Calculated properties

Crystal	Space group	Case	Theory	Result	experiment
monoclinic PbInF7	No. 4	-	r2SCAN+rVV10, averaged at 300 K	average hole effective mass 22.71 m_e	-
tetragonal Na3MgH5	No. 127	-	r²SCAN	calculated density 1.43 g/cm^3; E_compound − E_competing phases 14 meV per atom; cohesive energy 2.13 eV per atom	-
triclinic ZnPdSb2F16	No. 2	-	r2SCAN+rVV10	volume per atom 14 Å3/atom	-
tetragonal RbBr2F	No. 123	-	r²SCAN	net magnetic moment μ 0.0 μB/atom	-
orthorhombic K2ZnS2	No. 72	-	r²SCAN	theoretical smallest direct band-gap energy Eg,dir 3.29 eV	band gap 3.9 eV (powder, diffuse reflectance)
orthorhombic Sr2PdO3	No. 71	(001) slab	r2SCAN+rVV10	surface energy per unit area 0.9 J/m2	-
YAg (B2) with Ag richness of 1	-	-	Quantum ESPRESSO (PBE, unrelaxed)	mean surface energy 1.05 J/m2; share of {100} facets 16.3 %; surface share of the most exposed facets 71.2 %	-
rhombohedral ThNF (thorium nitride fluoride)	No. 166	-	HSE	theoretical electronic band gap 3.3 eV	band gap 3.0 eV (approximate experimental value)